GGA-PBE gives zinc-blende ZnSe in F-43m (+1% biaxial strain in the (111) plane) (remark: without LO-TO splitting) an ω_max(Γ) of 193 cm^-1. Experiment gives unstrained ZnSe (zincblende, F-43m) a highest zone-centre phonon of 207 cm⁻¹ (Raman scattering).

GGA-PBE predicts that Nb7MoN8 in Pmm2 (-0.8% isotropic strain within the (010) plane) has a mean atomic volume of 10.5 A^3/atom.

GGA-PBEsol gives ScB12 in Fm-3m a N(E) within ~0.4 eV of E_F of 0.080 states/eV per atom.

GGA-PBEsol gives a two-dimensional (2D) nanosheet of MnBi2Te4 a length of lattice vector a of 4.258 Å, an avg. NN distance r_NN of 2.957 Å and a thickness t measured between outermost atomic centres of 10.77 Å.

GGA-PBE predicts that Lu2GaScO6 in P4/mmm (P = 10 GPa) has a mean atomic volume of 11.4 A^3/atom.

GGA-PBE predicts that CdSnS2 in R-3m has a lowest optical-branch frequency at the BZ center (negative for an imaginary mode) of 66.63 cm^-1.

GGA-PBE predicts that ordered Sn0.5Ge0.5 in P63mc has a density ρ of 5.305 g/cc, an avg. NN distance r_NN of 2.686 Å, a length of lattice vector a of 4.386 Å, a c-axis lattice parameter of 7.191 Å and a min. NN distance for Sn of 2.686 Å.

GGA-PBE gives BiInS2Te in Imm2 (P = 2 GPa) a d_max from S to its first coordination shell of 2.644 Å and a dilatation ΔV/V of -21.95 %.